| Compound | Symmetry | Case | Functional | Remark | Result | expt. |
|---|---|---|---|---|---|---|
| tetragonal CsMg4PAs2 | P4/mmm, tetragonal | - | HSE06 hybrid DFT | - | bulk modulus B 30 GPa | - |
| dhcp Pd | P63/mmc | +0.8% uniaxial strain along [11-20] | MEAM (force field) | - | average volume per atom 15 Å^3/atom | unstrained Pd (Fm-3m): volume = 14.71 Å³/atom (diffraction) |
| Zn4SSeTe2 | Amm2 | - | r²SCAN50 | - | average volume per atom 24 Å^3/atom | - |
| tetragonal Pd2Ni4ZnCd5 | I4/mmm, tetragonal | pressure: 3 GPa | DFT (PBEsol) | without LO-TO splitting | maximum zone-center phonon frequency (no LO-TO splitting) 245 cm⁻¹ | - |
| tetragonal NbWMo2Si8 | P4/mmm, tetragonal | - | DFT (PBEsol) | - | average volume per atom 14 Å^3/atom | - |
| monoclinic SrSnNb2O8 | C2/m, monoclinic | - | HSE06+BSE | - | binding energy Eb of the lowest-energy direct exciton 1.680 eV; lowest dipole-allowed exciton energy 4.359 eV; index of refraction n at a wavelength of 589 nm accounting for electron-hole attraction 1.865 | - |
| orthorhombic WNb2CN2 | Amm2, orthorhombic | - | optB88-vdW | doubtful: it includes the strain energy of another functional's geometry | ΔHf -0.9 eV/atom | - |
| tetragonal Ba2AgAu4Sb3 | P-4m2, tetragonal | - | r²SCAN+SOC | - | average volume per atom 26 Å^3/atom | - |
| cubic TaIrSi | F-43m, cubic | - | vdW-DF-C09 | - | calculated band gap 0.8 eV | - |
| SbTe5 | P2/m | - | r2SCAN meta-GGA | - | ΔHf 0.0 eV/atom | - |
| orthorhombic Pt10CuNi | Imm2, orthorhombic | - | r2SCAN meta-GGA | doubtful | isotropic shear modulus μ (Hill approximation) 49.91 GPa; polycrystalline Young's modulus (Hill) 140.2 GPa; highest phonon frequency at q = 0 for the cell used in the calculation 193.6 cm⁻¹; energy of mixing ΔE_mix (reference states: Pt5Ni and Pt5Cu, both in space group P-62m) -1.134 meV atom⁻¹; νH 0.404; polycrystalline longitudinal sound velocity 4.009 km/s | - |
| orthorhombic FeCo2PtB2 | Fmm2, orthorhombic | - | DFT (PBEsol) | - | average volume per atom 9 Å^3/atom | - |
| tetragonal MgB2C2 | I4/mcm, tetragonal | - | DFT (PBEsol) | without LO-TO splitting | maximum zone-center phonon frequency (no LO-TO splitting) 1390 cm⁻¹ | - |
| monoclinic Ag2ZnSiO4 | Pc, monoclinic | biaxial ε∥ = +1.5%, (001) plane | DFT (PBEsol) | without LO-TO splitting | maximum zone-center phonon frequency (no LO-TO splitting) 893 cm⁻¹ | - |
| MnCu2SiS4 | Pmn21 | - | mBJ | - | largest local magnetic moment (spin contribution) 4.266 μB | ordered moment = 4.1 μB (for Mn, 2 K, neutron powder diffraction) |
| tetragonal ordered Rb0.5K1.5Se | P-4m2, tetragonal | - | optPBE-vdW | - | electron band mass 0.32 m_e | - |